Within revPBE+D3, tetragonal silver gallium ditelluride in #122 (remark: without LO-TO splitting) is found to have a highest zone-center phonon of 209 cm-1.

Within BLYP, spinel zinc thiochromite in #227 (remark: without LO-TO splitting) is found to have a highest zone-center phonon of 353 cm-1.

Within r²SCAN0, 211 MAX phase Ta2AlC (remark: without LO-TO splitting) is found to have a highest zone-center phonon of 695 cm-1.

tetragonal calcium wolframate was studied in vdW-DF-cx (remark: without LO-TO splitting), where its highest zone-center phonon equals 904 cm-1. In experiments on CaWO4 (I41/a), the highest zone-centre phonon is 911 cm⁻¹ (room-temperature Raman scattering).

Within MS2, stibnite-type bismuth sulphide (remark: without LO-TO splitting) is found to have a highest zone-center phonon of 302 cm-1.

Within optB88-vdW, rhombohedral Cr1 O6 Sc3 in #148 (remark: without LO-TO splitting) is found to have a highest zone-center phonon of 675 cm-1.

corundum-type Mg4Ta2O9 in P-3c1 was studied in DFT (PBEsol) (remark: without LO-TO splitting), where its highest zone-center phonon equals 801 cm-1. Experiment gives Mg4Ta2O9 (P-3c1) a highest zone-centre phonon of 823 cm⁻¹ (powder, 84 K, Raman scattering).

Within DFT (PBE), chalcopyrite-type zinc germanium diphosphide (remark: without LO-TO splitting) is found to have a highest zone-center phonon of 373 cm-1. In experiments on it, the highest zone-centre phonon is 399 cm⁻¹ (optical phonon spectroscopy).

Within r²SCANh, RuO2 in P42/mnm (remark: without LO-TO splitting) is found to have a highest zone-center phonon of 778 cm-1. When RuO2 (P42/mnm) is measured, the highest zone-centre phonon is 716 cm⁻¹ (rutile, single crystal, B2g, highest of Raman-active modes only, Raman scattering).

Within SCAN, alpha-elemental tin (remark: without LO-TO splitting) is found to have a highest zone-center phonon of 182 cm-1. As measured, Sn (alpha (diamond cubic), Fd-3m) has a highest zone-centre phonon of 196.7 cm⁻¹ (film, 300 K, Raman mapping).

calcite-type iron(III) borate was studied in r²SCANh (remark: without LO-TO splitting), where its highest zone-center phonon equals 1240 cm-1.

Within PET-OMat, harmonic, on a structure that the potential relaxed and DFT didn't, rock-salt europium sulphide in #225 (remark: without LO-TO splitting) is found to have a highest zone-center phonon of 190 cm-1. Measurements on it find a zone-centre TO phonon of 178 cm⁻¹ (300 K).

Within PET-MAD, harmonic, on a structure that the potential relaxed and DFT didn't, YLF (lithium yttrium tetrafluoride) (remark: without LO-TO splitting) is found to have a highest zone-center phonon of 475 cm-1. In the lab, it shows a highest zone-centre phonon of 447 cm⁻¹ (Raman).

Cu2ZnSnSe4 in I-42m was studied in vdW-DF-cx (remark: without LO-TO splitting), where its highest zone-center phonon equals 222 cm-1. Experiment gives Cu2ZnSnSe4 (I-4) a highest zone-centre phonon of 236 cm⁻¹ (powder, Raman).

Within vdW-DF-cx, orthorhombic neodymium gallium oxide (remark: without LO-TO splitting) is found to have a highest zone-center phonon of 670 cm-1.

common salt was studied in LAK (remark: without LO-TO splitting), where its highest zone-center phonon equals 185 cm-1. Measurements on NaCl (Fm-3m) find a highest zone-centre phonon of 164 cm⁻¹ (film, far-infrared transmission).

Within revTPSS, monoclinic digallium trisulfide (remark: without LO-TO splitting) is found to have a highest zone-center phonon of 392 cm-1. When Ga2S3 (Cc) is measured, the highest zone-centre phonon is 411 cm⁻¹ (powder, infrared spectroscopy).

fluorite-type barium difluoride was studied in DFT (PBE) (remark: without LO-TO splitting), where its highest zone-center phonon equals 230 cm-1. Experiment gives BaF2 (Fm-3m) a highest zone-centre phonon of 240.9 cm⁻¹ (fluorite, single crystal, 300 K, Raman spectroscopy).

cubic boron nitride in #216 was studied in HSE06 hybrid DFT (remark: without LO-TO splitting), where its highest zone-center phonon equals 1082 cm-1. In the lab, it shows a highest zone-centre phonon of 1056 cm⁻¹ (zinc blende (cubic), Raman scattering).

Within vdW-DF3-opt2, monoclinic Ba2 Cu1 O6 Te1 in #12 (remark: without LO-TO splitting) is found to have a highest zone-center phonon of 642 cm-1.

Within r²SCAN+rVV10, tetragonal Ru2 Si2 U1 in #139 (remark: without LO-TO splitting) is found to have a highest zone-center phonon of 428 cm-1. In the lab, it shows a highest zone-centre phonon of 434 cm⁻¹ (body-centred tetragonal, single crystal, 300 K, Raman scattering).

ferroelectric sodium nitrite was studied in PET-OMat, harmonic, on a structure that the potential relaxed and DFT didn't (remark: without LO-TO splitting), where its highest zone-center phonon equals 1310 cm-1. Measurements on NaNO2 (Imm2) find a highest zone-centre phonon of 1320 cm⁻¹ (ferroelectric, 298 K, nu1 internal mode, A1; only TO frequencies listed).

Within OFR2, zinc monoselenide (remark: without LO-TO splitting) is found to have a highest zone-center phonon of 209 cm-1. In experiments on it, the highest zone-centre phonon is 205 cm⁻¹ (zinc blende, powder, 300 K, Raman scattering).

Within optB86b-vdW, rock-salt europium monoselenide (remark: without LO-TO splitting) is found to have a highest zone-center phonon of 146 cm-1. Measurements on it find a zone-centre TO phonon of 127.8 cm⁻¹ (cubic, 300 K, IR measurement).